Calculated properties

crystal & symmetry & method & result & observed \\
\hline
R8 Si & - & CHGNet 0.3.0 (machine-learned potential) & G_VRH 11.66 GPa; Young's modulus (Voigt–Reuss–Hill average) 31.30 GPa; total energy with respect to the diamond structure 155.6 meV per atom; ν_VRH 0.342; empirically estimated Vickers hardness 1.761 GPa; longitudinal acoustic velocity (polycrystalline average) 4.391 km/s & Si (Fd-3m): shear modulus = 66.5 GPa, longitudinal speed of sound = 8.43 km/s (approximate, anisotropic); Si (amorphous): Poisson's ratio = 0.22 (298 K); Si (cubic, Fd-3m): Knoop hardness = 1150 kgf/mm² (298 K); Si (phase not stated): Young's modulus = 165 GPa (melt-infiltrated phase in composite matrix, nanoindentation) \\
BeZn3S4 (beryllium zinc sulfide) & P3m1, #156 & PET-MAD-S 1.6+D3(BJ) (machine-learned potential) & G_VRH 38.64 GPa; Young's modulus (Voigt–Reuss–Hill average) 100.2 GPa; single-crystal elastic constant C11 132.2 GPa; single-crystal elastic constant C12 59.36 GPa; single-crystal elastic constant C13 45.47 GPa; single-crystal elastic constant C33 173.3 GPa & - \\
ZrSiC2 & P3m1, #156 & PBE & G_VRH 35.22 GPa; Young's modulus (Voigt–Reuss–Hill average) 98.42 GPa; single-crystal elastic constant C11 271.3 GPa; single-crystal elastic constant C12 92.49 GPa; single-crystal elastic constant C13 93.13 GPa & - \\
AlIn2P2As & P3m1, #156 & GFN1-xTB (tight binding) & G_VRH 21.70 GPa; Young's modulus (Voigt–Reuss–Hill average) 58.39 GPa; single-crystal elastic constant C11 93.47 GPa; single-crystal elastic constant C12 51.35 GPa; single-crystal elastic constant C13 42.39 GPa; single-crystal elastic constant C33 107.5 GPa & - \\
LiCdAsO4 & I-4 & PET-OMat-S (machine-learned potential) & G_VRH 16.25 GPa; Young's modulus (Voigt–Reuss–Hill average) 43.90 GPa; single-crystal elastic constant C11 69.06 GPa; single-crystal elastic constant C12 39.55 GPa; single-crystal elastic constant C13 43.24 GPa; single-crystal elastic constant C33 54.29 GPa & - \\
intermetallic TaRuCoAl & P4mm, #99 & PET-OMat-S (machine-learned potential) & G_VRH 83.01 GPa; Young's modulus (Voigt–Reuss–Hill average) 218.7 GPa; single-crystal elastic constant C11 286.1 GPa; single-crystal elastic constant C12 164.7 GPa; single-crystal elastic constant C13 148.4 GPa; single-crystal elastic constant C33 301.4 GPa & - \\
β-Si3N4 & P63/m, #176 & CHGNet 0.3.0 (machine-learned potential) & G_VRH 92.55 GPa; Young's modulus (Voigt–Reuss–Hill average) 239.2 GPa; single-crystal elastic constant C11 315.2 GPa; single-crystal elastic constant C12 142.8 GPa; single-crystal elastic constant C13 107.6 GPa; single-crystal elastic constant C33 382.5 GPa & shear modulus = 121 GPa (ceramic, hot-pressed NC-132, with sintering additive, uncorroded), Young's modulus = 310 GPa (ceramic, hot-pressed, Si3N4 > 95%), C11 = 433 GPa (β, single crystal), C12 = 195 GPa (β, single crystal), C13 = 120 GPa (β, whiskers), C33 = 600 GPa (β) \\
α-cristobalite SiO2 & P41212 & LDA & G_VRH 39.40 GPa; Young's modulus (Voigt–Reuss–Hill average) 74.63 GPa; single-crystal elastic constant C11 72.28 GPa; single-crystal elastic constant C12 4.91 GPa; single-crystal elastic constant C13 0.64 GPa & shear modulus = 39.1 GPa (low cristobalite), Young's modulus = 65 GPa (low cristobalite, 296 K), C11 = 59.4 GPa (single crystal, Brillouin scattering), C12 = 3.8 GPa (Brillouin scattering), C13 = -4.4 GPa (Brillouin scattering) \\
Cd3HgZnSe5 & Cm & PBEsol & G_VRH 17.09 GPa; Young's modulus (Voigt–Reuss–Hill average) 46.35 GPa; ν_VRH 0.356; longitudinal acoustic velocity (polycrystalline average) 3.531 km/s; transverse wave speed cT in a polycrystalline solid 1.669 km/s & - \\
ordered Ga0.8In0.2As0.4Sb0.6 & R3m, #160 & PET-MAD-S 1.6 (machine-learned potential) & G_VRH 29.59 GPa; Young's modulus (Voigt–Reuss–Hill average) 74.58 GPa; single-crystal elastic constant C11 92.88 GPa; single-crystal elastic constant C12 30.87 GPa; single-crystal elastic constant C13 27.42 GPa; single-crystal elastic constant C33 110.1 GPa & - \\
B2 AlNi & Pm-3m, #221 & PET-OMat-S (machine-learned potential) & G_VRH 73.47 GPa; Young's modulus (Voigt–Reuss–Hill average) 190.8 GPa; single-crystal elastic constant C11 204.5 GPa; single-crystal elastic constant C12 134.2 GPa; single-crystal elastic constant C44 119.8 GPa; ν_VRH 0.298 & shear modulus = 71.5 GPa (polycrystal, 295 K), Young's modulus = 183.1 GPa (ultrasonic pulse-echo), C11 = 212 GPa (B2, single crystal, 298 K), C12 = 143.2 GPa (B2), C44 = 113 GPa (β2 (CsCl type), single crystal, 298 K), Poisson's ratio = 0.307 \\
ordered Na0.75Li0.25Br & P-43m, #215 & PET-OMAD-S (machine-learned potential) & G_VRH 1.61 GPa; Young's modulus (Voigt–Reuss–Hill average) 4.67 GPa; single-crystal elastic constant C11 15.98 GPa; single-crystal elastic constant C12 14.15 GPa; single-crystal elastic constant C44 2.36 GPa & - \\
Al3P2Sb & P3m1, #156 & PET-MAD-S 1.6 (machine-learned potential) & G_VRH 36.55 GPa; Young's modulus (Voigt–Reuss–Hill average) 92.88 GPa; single-crystal elastic constant C11 118.1 GPa; single-crystal elastic constant C12 42.12 GPa; single-crystal elastic constant C13 36.64 GPa; single-crystal elastic constant C33 141.8 GPa & - \\
ordered Si0.5Ge0.5 & P-3m1, #164 & LDA & G_VRH 58.79 GPa; Young's modulus (Voigt–Reuss–Hill average) 143.4 GPa; single-crystal elastic constant C11 172.9 GPa; single-crystal elastic constant C12 51.03 GPa; single-crystal elastic constant C13 30.03 GPa; single-crystal elastic constant C33 200.2 GPa & - \\
CaZn3O4 & Amm2 & rigid-ion Morse (force field) & G_VRH 17.53 GPa; Young's modulus (Voigt–Reuss–Hill average) 49.94 GPa; ν_VRH 0.424; longitudinal acoustic velocity (polycrystalline average) 5.424 km/s; transverse wave speed cT in a polycrystalline solid 1.967 km/s; θD from elastic constants 277.6 K & - \\
intermetallic TiMo & Cmmm, #65 & SevenNet-l3i5 (machine-learned potential) & G_VRH 29.12 GPa; Young's modulus (Voigt–Reuss–Hill average) 82.70 GPa; ν_VRH 0.420; longitudinal acoustic velocity (polycrystalline average) 5.341 km/s; transverse wave speed cT in a polycrystalline solid 1.981 km/s; θD from elastic constants 265.2 K & - \\